compound	symmetry	case	observed	method	remark	result
tantalum sulfide TaS2	R-3m	-	TaS2 (Fmm2): volume = 35.06 Å³/atom (diffraction)	vdW-DF2	-	cell volume per atom 22.1 Å³ per atom
zirconium titanium niobium nitride ZrTiNbN3	Imm2	(010) face, 6.6 Å film	-	DFT (PBEsol)	-	average nearest-neighbor distance 2.106 Å; distance between the top and bottom atomic planes of the slab 4.591 Å; minimum distance between any two atoms 2.002 Å
GeBi2Se2Te2	R3m	-	-	DFT (LDA)	doubtful: the gap is so narrow that the bands may be crossed or inverted	calculated minimum direct band gap 0.071 eV
ordered Cs0.5Na0.25Li0.25HO	Cm	-	-	DFT (PBEsol)	doubtful: the cell and its end members may not have kept one structure	CsNaH2O2–CsLiH2O2 mixing energy (Pm endmembers as reference) -2.471 meV/atom
(001)-oriented baddeleyite TiO2 surface	-	9.9 Å film	TiO2 (phase not stated): electron affinity = 4.1 eV	DFT (PBE)	-	electron affinity 4.98 eV
(010)-oriented ordered CdSe0.25Te0.75 surface	Cm	6.9 Å film	-	DFT (PBE)	-	ionisation energy 5.52 eV
scandium aluminum nitride Sc2AlN3	-	(10-10)-oriented film, about 8 Å thick ({211} on the underlying cubic axes), with Y for the outermost Sc	-	DFT (PBE)	-	ionisation energy 3.08 eV
zirconium niobium carbide ZrNb3C4	R-3m	Ti_Zr, 1 in 4	-	PET-OMAD-S (machine-learned potential)	-	ΔE_sub 0.22 eV
breithauptite (NiSb)	-	(11-20) face, 5.9 Å film	-	DFT (r2SCAN)	-	surface energy γ 1.11 J m⁻²
Al4PAs3	Pm	-	-	DFT (r2SCAN)	-	v_L (polycrystal) 6.424 km/s; polycrystalline transverse sound velocity 3.660 km/s; θ_D from elastic constants 430.4 K
(110)-oriented MoGeSi surface	I4mm	11.6 Å film	-	DFT (PBEsol)	doubtful: it includes the strain energy of another functional's geometry	surface energy γ 2.19 J m⁻²
intermetallic PdCu7	Pmmm	Cu_Pd^{0}, 32-atom cell, Pd-rich	-	WC	doubtful: it includes the strain energy of another functional's geometry	formation energy E_f 0.11 eV
ordered Na0.5Li0.5Ta0.5Nb0.5O3	R3	-	-	DFT (LDA)	-	NaLiNb2O6–NaLiTa2O6 mixing energy (R3 endmembers as reference) 0.913 meV/atom
costibite CoSbS	Pmn21	(100) surface, 3.6 Å film	-	DFT (PBEsol)	-	surface energy γ 0.90 J m⁻²
intermetallic Be5Zr	P6/mmm	-	-	PET-OMAD-S (machine-learned potential)	-	bulk modulus B_0 113 GPa
LiNbO3-type LiTaO3	-	Hf_Ta, 12.5% Hf	-	DFT (PBE)	-	net spin magnetisation per cell 0.999 Bohr magnetons; largest local spin magnetic moment μ_spin 0.083 Bohr magnetons